Simulation summary

Task: estimate the BEEF-vdW result for CdK2GeO4 (I-4).
Answer: V/N 17.8 Å³/atom

Q: What does PBEsol give for PtIrScZn (F-43m)?
A: The mean ρ_0 × λ over crystal directions is 23.42 10⁻¹⁶ Ω m².

Task: estimate the HSE12s result for zinc blende CaO.
Answer: theoretical minimum direct band gap 5.577 eV
In experiments on CaO (phase not stated), the smallest direct gap is 6.93 eV (85 K, from exciton states).

Task: estimate the PBEsol0 result for Zn2Cd3Se4Te (Imm2).
Answer: V/N 26.5 Å³/atom

Task: estimate the HSE06 result for Mg2SrH6 (P4/mmm) (pressure: 8 GPa) (remark: without LO-TO splitting).
Answer: highest phonon wavenumber at q = 0 (without LO–TO splitting) 2118 cm-1

Q: What does HSE06 give for PdTa (P4/mmm)?
A: The lowest Γ-point phonon frequency excluding acoustic modes (imaginary reported as negative) is 124.7 cm-1.

Q: What does PET-OMAD-S (machine-learned potential) give for Al5PSb4 (R3m) (remark: without LO-TO splitting)?
A: The highest phonon wavenumber at q = 0 (without LO–TO splitting) is 410 cm-1.

Task: estimate the r²SCAN result for CdCa3O4 (Pmmm) (remark: without LO-TO splitting).
Answer: highest phonon wavenumber at q = 0 (without LO–TO splitting) 466 cm-1

Q: What does r2SCAN+SOC give for Au4Pd6LaSr (Immm)?
A: The V/N is 19.5 Å³/atom.

Task: estimate the r2SCAN+D3(BJ) result for As4Te5 (P21/m).
Answer: lowest Γ-point phonon frequency excluding acoustic modes (imaginary reported as negative) 12.78 cm-1

Task: estimate the PBEsol+DMFT result for Al3FeMn2 (P4/mmm).
Answer: largest long-lived d-shell local moment in the paramagnetic state 2.130 Bohr magnetons and maximum equal-time d-shell moment 2.670 Bohr magnetons

Task: estimate the PBEsol result for SnZr3 (Cmcm).
Answer: average DOS within approximately ±0.2 eV of the Fermi level 0.765 states/eV per atom

Q: What does r²SCAN give for TlCuTe2 (I-42d) ((001) in-plane biaxial strain of -1%)?
A: The average DOS within approximately ±0.2 eV of the Fermi level is 0.073 states/eV per atom, the strain energy is 1.029 meV atom⁻¹ and the average in-plane stress (σ_xx + σ_yy)/2 (tensile > 0) is -0.537 GPa.

Task: estimate the r²SCAN result for BeHg2ZnTe4 (R3m).
Answer: lattice parameter a 4.393 angstrom, lattice parameter c 43.68 angstrom, ρ 6.727 g/cm3, mean NN distance 2.640 angstrom, shortest Te–neighbor distance in the first coordination shell 2.437 angstrom and longest Te–X distance (X = first-shell neighbor) 2.804 angstrom

Task: estimate the r2SCAN+D3(BJ) result for Hf3SSe4Te (P3m1) (+1% uniaxial strain along [11-20]).
Answer: average DOS within approximately ±0.2 eV of the Fermi level 0.143 states/eV per atom, strain energy 0.900 meV atom⁻¹ and axial stress under uniaxial loading (tensile positive) 1.113 GPa

Q: What does HSE06 give for SnZrTiC (P63mc) (using the ScZrSnC cell parameters)?
A: The average DOS within approximately ±0.2 eV of the Fermi level is 0.392 states/eV per atom.

Task: estimate the r2SCAN+D3(BJ)-ATM result for Ti3ZrC4 (I4/mmm).
Answer: average DOS within approximately ±0.2 eV of the Fermi level 0.128 states/eV per atom

Task: estimate the LDA result for ScB3As4 (P-4m2).
Answer: average DOS within approximately ±0.2 eV of the Fermi level 0.482 states/eV per atom

Task: estimate the LDA (VWN) result for InSn2Au (I4/mmm) (remark: doubtful).
Answer: average Fermi velocity 10.76 10⁵ m/s

Q: What does vdW-DF-C09 give for Mo2S3Se (Pm)?
A: The E_form is -1.06 eV/atom.

Task: estimate the PBEsol result for Pd2Zr3Hf (P4mm).
Answer: bulk modulus B_0 139 GPa

Task: estimate the r2SCAN+D3(BJ) result for GaInTe3 (P21/m).
Answer: E_form -0.31 eV/atom

Q: What does HSE06 give for rock salt HfC (Fm-3m) ((111) in-plane biaxial strain of +1%)?
A: The theoretical energy gap is 0.00 eV.

Task: estimate the TM result for In2AlMg (I-4m2).
Answer: E_form 0.03 eV/atom

Q: What does EAM (force field) give for Ta2Co3Cu (R-3m) (+2.25% shear strain between [0001] and [1-100])?
A: The lowest Γ-point phonon frequency excluding acoustic modes (imaginary reported as negative) is 55.94 cm-1.

Q: What does rev-vdW-DF2 give for PtSn2Se6 (P-31m)?
A: The lowest Γ-point phonon frequency excluding acoustic modes (imaginary reported as negative) is 49.60 cm-1.

Q: What does GFN1-xTB (tight binding) give for C (Fd-3m)?
A: The V/N is 5.6 Å³/atom.
Measurements on it find a volume of 5.67 Å³/atom (diffraction).

Q: What does r²SCAN give for NiMnTiHf (P4mm)?
A: The average DOS within approximately ±0.2 eV of the Fermi level is 0.653 states/eV per atom and the average Fermi velocity is 3.481 10⁵ m/s.

Task: estimate the r2SCAN+D3(BJ) result for MoW3S8 (Pmm2).
Answer: lattice parameter a 3.168 angstrom, unit-cell parameter b 12.39 angstrom, lattice parameter c 5.488 angstrom, ρ 6.967 g/cm3, mean NN distance 2.402 angstrom and mean nearest-neighbour (NN) distance of sulfur for a coordination number of 3 2.403 angstrom

Q: What does MGGAC give for AlIrOsTi (F-43m)?
A: The hole effective mass (harmonic mean over directions) is 0.257 m_0.

Task: estimate the AM05 result for BiTeF (P63mc) ((0001) in-plane biaxial strain of +2%) (remark: without LO-TO splitting).
Answer: highest phonon wavenumber at q = 0 (without LO–TO splitting) 204 cm-1

Q: What does PBEsol on HSE06 bands + SOC give for 2H-WS2 (P63/mmc) (+1% uniaxial strain along [11-20])?
A: The directionally averaged electron mobility at 300 K is 117.5 cm²/Vs, the μ_n (∥ stress, 300 K) is 135.5 cm²/Vs, the μ_n (⊥ stress, avg., 300 K) is 108.4 cm²/Vs, the Tr(μ_h)/3 at T = 300 K is 989.2 cm²/Vs, the 300 K mobility of holes in the loading direction is 1228 cm²/Vs and the average μ_h normal to the stress axis at 300 K is 869.6 cm²/Vs.